tetragonal Na2TlCl5 [I4mm] | PBEsol | 50th-percentile optical transition energy 7.910 eV
ZnPbHg6S8 [Pm] | HSE06 (remark: doubtful: it includes the strain energy of another functional's geometry) | E_f -0.29 eV/atom
tetragonal CrRePt6 [P4/mmm] | PBEsol | D(E) averaged from about 0.2 eV below to about 0.2 eV above EF 0.953 states/eV per atom | spin polarisation of the electronic states near the Fermi level 28.69 % | maximum local spin moment 2.942 Bohr magnetons
monoclinic HfZn3AlGa2 [C2/m], C2/m ordering, 67% unlike pairs | r2SCAN | D(E) averaged from about 0.4 eV below to about 0.4 eV above EF 0.264 states/eV per atom
orthorhombic K2PdS2 [Cmc21] | HSE06 | computed energy gap 2.33 eV
W2Ru3IrCo2 [Pmm2] | SevenNet-0 (machine-learned potential) (remark: without LO-TO splitting) | top zone-centre optical mode 200 cm-1
monoclinic PbCd3S4 [Pm] | r2SCAN | volume 27.2 Å³ per atom
orthorhombic PbSnSeTe [Pmm2], (001) biaxial strain, ε = +2.4% | PET-MAD-S 1.6 (machine-learned potential) | strain energy Es 8.051 meV atom⁻¹ | mean in-plane normal stress in the tension-positive convention 1.667 GPa
W2TiMoSe8 [P3m1] | r2SCAN+rVV10 | volume 21.1 Å³ per atom
cubic MgMo5S8 [F-43m] | MACE-MPA-0 (machine-learned potential) | volume 18.0 Å³ per atom
monoclinic Cr2Hf2C3 [C2/m] | PBEsol | volume 11.4 Å³ per atom
orthorhombic AuZnGa2 [Cmcm] | PBEsol | lowest zone-centre optic mode frequency (negative when imaginary) 49.93 cm-1
orthorhombic CTe2 [Cmce], 3 GPa | HSE06+D3(BJ) (remark: without LO-TO splitting) | top zone-centre optical mode 1040 cm-1
monoclinic Cu2SiSe3 [Cc] | HSE06 (remark: doubtful: it includes the strain energy of another functional's geometry) | energy relative to the Imm2 ordering -12.24 meV atom⁻¹
monoclinic MgNi2Cl6 [C2/m] | r2SCAN | magnetization M 0.44 Bohr magnetons per atom
LiSb3O4Br2 [Amm2], -1% biaxial strain in the (100) plane | PBEsol | hole eff. mass (directional harmonic avg.) 0.737 m0 | strain energy Es 1.444 meV atom⁻¹ | mean in-plane normal stress in the tension-positive convention -1.379 GPa
cubic perovskite TlMnF3, +1% [001] uniaxial strain | AM05 | magnetization M 0.00 Bohr magnetons per atom
rhombohedral Pd3Cu2 [R-3m] | TM | D(E) averaged from about 0.2 eV below to about 0.2 eV above EF 0.996 states/eV per atom
rhombohedral Zr2W3Cr [R-3m] | OFR2 (remark: doubtful: it includes the strain energy of another functional's geometry) | E_f -0.09 eV/atom
orthorhombic C2N2S3 [Pnma], 6 GPa | HSE06+D3 | computed energy gap 3.32 eV
orthorhombic Fe2Co3PtNi2 [Pmm2] | HSE06 (remark: doubtful: it relaxed to a cell whose proportions differ from the given one's by over 8%) | magnetization M 1.82 Bohr magnetons per atom
trigonal Mg8SSe7 [P3m1] | revPBE0 | computed energy gap 4.52 eV
Co2B [I4/mcm], -0.5% uniaxial strain along [110] | optB86b-vdW | magnetization M 0.57 Bohr magnetons per atom [measured: unstrained Co2B (I4/mcm): saturation moment per atom 0.5222 μB (single crystal, easy-axis spontaneous magnetization from Arrott-Belov plots)]
rhombohedral SrPdBr6 [R-3] | HSE06 | computed energy gap 1.87 eV